First-principles data

With DFT-r2SCAN, we obtain for MnZn₃S₄ (No. 115) a volume per atom of 20.0 Å^3/atom.
Calculations on NiCuSr₂N₂ (No. 14) with DFT-r2SCAN yield a volume per atom of 17.6 Å^3/atom.
With DFT-r2SCAN, we obtain for RhMgGe₂ (No. 63) a volume per atom of 16.5 Å^3/atom.
Calculations on Ti3CBi (Cmcm) with DFT-r2SCAN yield a volume per atom of 16.2 Å^3/atom.
With DFT-r2SCAN, we obtain for Li2O (Fm-3m) a volume per atom of 8.0 Å^3/atom. Experiment gives it a volume of 8.22 Å³/atom (diffraction).
With r2SCAN+rVV10, we obtain for Al₂CaAs₂ (No. 166) a volume per atom of 23.1 Å^3/atom.
With DFT-r2SCAN, we obtain for Bi₂Mg₂Sr (No. 164) a volume per atom of 32.0 Å^3/atom.
With r2SCAN+rVV10, we obtain for MnCd₄Te₅ (No. 82) a volume per atom of 33.9 Å^3/atom.
Calculations on hexagonal pentatitanium trisilicide with DFT-r2SCAN yield a volume per atom of 15.3 Å^3/atom. In experiments on it, the volume is 15.57 Å³/atom (diffraction).
With r2SCAN+U, we obtain for Fe₃Li₅O₈ (No. 36) a volume per atom of 8.7 Å^3/atom.
With r2SCAN+rVV10, we obtain for BiInO4 (Cmmm) a volume per atom of 13.3 Å^3/atom.
Calculations on Na2LiP3O9·4H2O (P-1) with r2SCAN+rVV10 yield a volume per atom of 10.3 Å^3/atom. Measurements on it find a volume of 10.72 Å³/atom (diffraction).
Calculations on Ni₂CaF₆ (No. 162) with r2SCAN+U yield a volume per atom of 12.7 Å^3/atom.
With DFT-r2SCAN, we obtain for cubic perovskite PZO a volume per atom of 14.4 Å^3/atom. When PbZrO3 (Pbam) is measured, the volume is 14.27 Å³/atom (100 K, diffraction).
With DFT-r2SCAN, we obtain for ScYSrTe₄ (No. 10) a volume per atom of 34.9 Å^3/atom.
With r2SCAN+rVV10, we obtain for C₂N₂S₃ (No. 62) a volume per atom of 18.5 Å^3/atom. In experiments on it, the volume is 19.37 Å³/atom (diffraction).
Calculations on HP-bismuth(III) oxide with DFT-HSE06 yield a volume per atom of 16.3 Å^3/atom. In experiments on Bi2O3 (P-421c), the volume is 16.88 Å³/atom (diffraction).
Calculations on Ni₂Ca₃H₉ (No. 164) with DFT-r2SCAN yield a volume per atom of 9.2 Å^3/atom.
Calculations on pyroxmangite (manganese metasilicate) with r2SCAN+U yield a volume per atom of 11.6 Å^3/atom. In the lab, MnSiO3 (P-1) shows a volume of 11.60 Å³/atom (diffraction).
With DFT-PBEsol, we obtain for Ga₂Ti₆C (No. 123) a volume per atom of 14.7 Å^3/atom.
Calculations on HfTe (No. 62) with DFT-r2SCAN yield a volume per atom of 24.0 Å^3/atom.
Calculations on FeMnY₂O₆ (No. 14) with DFT-r2SCAN yield a volume per atom of 11.2 Å^3/atom.
With DFT-r2SCAN, we obtain for Na₄OCl₂ (No. 139) a volume per atom of 19.6 Å^3/atom.
With DFT-r2SCAN, we obtain for Sr2BeO3 (C2/c) a volume per atom of 14.7 Å^3/atom.
With DFT (LDA), we obtain for Mo3Ir (Pm-3n) a volume per atom of 14.8 Å^3/atom.
With DFT-r2SCAN, we obtain for tetrafluorosilane (SiF₄) (No. 217) a volume per atom of 15.5 Å^3/atom. Measurements on SiF4 (I-43m) find a volume of 15.83 Å³/atom (diffraction).
With DFT-r2SCAN, we obtain for Be₂GeSiN₄ (No. 82) a volume per atom of 8.8 Å^3/atom.
Calculations on Zn3SeS2 (Cc) with r2SCAN+rVV10 yield a volume per atom of 20.3 Å^3/atom.
Calculations on MoTi₄C₄N (No. 166) with DFT-r2SCAN yield a volume per atom of 10.0 Å^3/atom.
With r2SCANh, we obtain for SnMnSr₂O₆ (No. 225) a volume per atom of 12.0 Å^3/atom.
Calculations on Al₂BeSiN₄ (No. 31) with DFT-r2SCAN yield a volume per atom of 9.4 Å^3/atom.
Calculations on HgCa₄O₅ (No. 12) with DFT-r2SCAN yield a volume per atom of 13.9 Å^3/atom.